DFT results

Ba₂PtSi₂O₇ in P-42₁m, No. 113
functional: r2SCAN+rVV10
density ρ: 5.65 g/cm3
decomposition energy (negative if stable): 136 meV per atom
cohesive energy of the solid: 6.03 eV/atom

Li₄SrAl₂N₄ in P2₁/c, No. 14
functional: PBEsol ΔSCF, scaled to measurement
estimated position of the lowest-energy 4f–5d absorption of trivalent cerium: 1.87 eV

Y₂Si₃ (001) in Amm2, No. 38
functional: r2SCAN+rVV10
E_surf: 1.0 J m⁻²

Ni2Pd6Au3ZnAl6 in Cm
functional: r2SCAN
shear modulus μ: 45 GPa
elastic modulus (E): 124 GPa

CsAcTe₂ in R-3m, No. 166
functional: the study of doping limits (r2SCAN+rVV10, against HSE06's band edges)
p-type doping limit above the VBM: 0.18 eV
E_CBM − E_pin for n-type doping: -0.63 eV

ScTi5N4 in P-1, (1-11) surface
functional: r2SCAN
vacuum work function: 3.7 eV

AgSi₂P₃ in Cc, No. 9, point defect Hᵢ
functional: the study of a defect (r2SCAN, against HSE06's band edges)
defect formation energy E_f (E_F at midgap, most favorable chemical potentials): 1.26 eV

Zr₂₁Si₆C₆N₂₂ in P-3m1, No. 164, compare: mixture
functional: LDA against the same mixture relaxed again
formation energy with respect to competing phases (LDA): 13 meV per atom

Ag₃(SO₄)₄ in P-1, No. 2
functional: r2SCAN
remark: the magnetic order is undecided
magnetic moment: 0.0 Bohr magnetons per atom

Pd₂₀Sn₁₃ (001) in C2, No. 5
functional: r2SCAN
E_surf: 1.1 J m⁻²

LiBeGa₄As₅ in I-4, No. 82
functional: r2SCAN, without spin-orbit coupling, at 300 K
m*_DOS,e: 0.15 mₑ
valence-band DOS effective mass: 0.44 mₑ

Zr8Si2C7 in P-3m1
functional: r2SCAN
magnetic moment: 0.0 Bohr magnetons per atom

Ir₅PtIn₃GeS₄ in P2, No. 3
functional: HSE06
enthalpy of formation: -0.5 eV/atom

ThPt₃ in P6₃/mmc, No. 194
functional: r2SCAN
enthalpy of formation: -1.1 eV/atom

RbBe2(BO3)F2 in R32
functional: a fit to the RPA's screening (on r2SCAN's bands)
screening parameter μ: 1.43 Å⁻¹

ordered CuIn₀.₄Al₀.₆O₂ in C2/m, No. 12
functional: HSE06
theoretical smallest direct gap: 2.69 eV
theoretical band gap in the presence of spin-orbit coupling: 2.66 eV
density ρ: 5.75 g/cm3
decomposition energy (negative if stable): 52 meV per atom

cadmium hydroxychloride in P6₃mc, No. 186, gap: G0W0, wavelength: 589, thickness: 500
functional: r2SCAN+rVV10
theoretical Kane energy at the minimum direct band gap: 0.00 eV

Ba2CaH6 in P-3m1
functional: r2SCAN+rVV10
magnetic moment: 0.0 Bohr magnetons per atom

MgMo₉Zn₇Al₁₈Ge (100) in P1, No. 1
functional: the study of adsorption in HSE06+D4 (starting from r2SCAN's structures)
remark: on one of two sides that nearly tie
adsorption energy ΔE_H calculated with HSE06+D4: -0.78 eV
hydrogen adsorption energy minus nitrogen adsorption energy using HSE06 with the D4 dispersion correction: 0.57 eV

CaCoSi in P4/nmm, No. 129
functional: r2SCAN, with faces that a learned potential relaxed and DFT didn't
energy of formation of a 5 nm nanocrystal based on surface slabs optimised with an ML potential instead of DFT: -0.314 eV/atom

Ta₃Ga₂Si₄ (001) in Fddd, No. 70
functional: r2SCAN
E_surf: 2.3 J m⁻²

β-gallium(III) oxide in C2/m, No. 12
functional: HSE06 with spin-orbit coupling where it matters
conduction-band effective mass: 0.28 mₑ
observed: electron mass = 0.28 m_e (β, single crystal, approximate)

ordered Li₃Rh₂Pt₄Ge₁.₅Si₁.₅ (100) in C2/m, No. 12
functional: r2SCAN
remark: on (100), C next to Pt, O to Li, Pt and Si
final-state energy for CO₂ dissociation onto adjacent sites (r2SCAN): -0.74 eV

Ca₂ZrSnN₄ (121) in P2/c, No. 13, slab: large
functional: the study of adsorption in HSE06 (starting from r2SCAN+D3's structures)
ΔE_ads(CO) at the HSE06 level: -1.66 eV